DFT results

1. TaNbGe [P-62m]: HSE06 electronic density of states near the Fermi level (within about 0.2 eV) 0.742 states/eV per atom
2. IBr₃ [P1̄]: LDA reciprocal of the direction-averaged inverse hole effective mass 2.092 mₑ
3. Hg₅ZnS₂Te₄ [P3m1]: SOGGA elastic tensor component C44 12.71 GPa, Hill-averaged Poisson ratio 0.362, longitudinal acoustic velocity (polycrystalline average) 2.994 km s⁻¹, polycrystalline shear wave velocity 1.392 km s⁻¹, Debye characteristic temperature from elastic data 150.4 K
4. RbY₂TlSe₄ [P6̄m2]: PBEsol computed electronic band gap 1.5 eV
5. BaCu₂SnGe [I4mm]: LDA electronic density of states near the Fermi level (within about 0.2 eV) 0.407 states/eV per atom
6. Rh2Ag [P-3m1]: vdW-DF2 (remark: doubtful: it includes the strain energy of another functional's geometry) heat of formation 0.3 eV atom⁻¹
7. CuAl8 [I4/mmm]: LDA+SOC electronic density of states near the Fermi level (within about 0.2 eV) 0.325 states/eV per atom
8. NbCo2 [P63/mmc], -0.8% biaxial strain in the (0001) plane: PBEsol (remark: doubtful) net magnetization 0.1 μB per atom
9. LiScTe₂ [Pmma]: HSE06 (remark: doubtful: it includes the strain energy of another functional's geometry) relative energy vs. P3̄m1 ordering 74.38 meV atom⁻¹
10. CoPd₂ [Immm]: PBEsol magnetocrystalline anisotropy energy (positive for an easy axis) 0.011 meV atom⁻¹, magnetocrystalline anisotropy energy density (positive for an easy axis) 0.133 MJ/m³, orbital magnetic moment μ_L of the most magnetic species 0.097 μB, Hill-averaged Poisson ratio 0.320, longitudinal acoustic velocity (polycrystalline average) 5.353 km s⁻¹, polycrystalline shear wave velocity 2.752 km s⁻¹
11. AgTaO3 [C2/m], at 3 GPa: PBEsol effective mass of electrons 0.50 mₑ
12. low quartz (SiO₂): rigid-ion Morse (force field) energy per atom referenced to the Fd3̄m structure -74.01 meV atom⁻¹
13. Nb4Re [I4/m]: WC electronic density of states near the Fermi level (within about 0.2 eV) 0.825 states/eV per atom
14. Kr [P63/mmc], +2% uniaxial strain along [1-100], other dimensions held: LDA computed electronic band gap 6.8 eV [experiment: unstrained Kr (Fm-3m): band gap 11.6 eV (exciton series limit in absorption and reflection)]
15. Fe₃SnSe₂ [P6₃/mmc], at the lattice parameters of Fe₃SnTe₂: LDA electronic density of states near the Fermi level (within about 0.4 eV) 0.773 states/eV per atom, spin polarization P close to the Fermi level -19.58 %, highest spin magnetic moment among all atomic sites 2.554 μB, magnetocrystalline anisotropy energy (positive for an easy axis) 0.080 meV atom⁻¹, magnetocrystalline anisotropy energy density (positive for an easy axis) 0.656 MJ/m³, orbital magnetic moment μ_L of the most magnetic species 0.063 μB
16. Nb2AsP [Cm]: r2SCAN minimum distance from As to its nearest neighbors 2.590 Å, longest As–neighbour distance in the first coordination sphere 2.624 Å
17. IrAg₂Cu₂Al₅ [Cm]: r2SCAN+rVV10 cell volume per atom 15 Å³ per atom
18. YGa [Cmcm]: HSE06 cell volume per atom 24 Å³ per atom [experiment: volume 23.79 Å³/atom (diffraction)]
19. Cu2ZnSnS4 [Aem2]: LDA heat of formation -0.5 eV atom⁻¹ [experiment: Cu2ZnSnS4 (I-4): formation enthalpy -468 kJ/mol, or -0.606 eV per atom (at 298 K, by reaction calorimetry from simple sulphides)]
20. In₂VF₆ [C2/m], in the ferromagnetic phase: BEEF-vdW (remark: doubtful: it includes the strain energy of another functional's geometry) heat of formation -2.5 eV atom⁻¹
21. In₃AlN₂As₂ [Cm]: PBEsol cell volume per atom 20 Å³ per atom
22. KInAs [C2/m]: TM (remark: doubtful) effective mass of electrons 0.18 mₑ
23. IrCo₃ [C2/m]: r2SCAN net magnetization 1.6 μB per atom
24. Sn₅Si₃ [P4̄m2]: MN15-L electronic density of states near the Fermi level (within about 0.2 eV) 0.062 states/eV per atom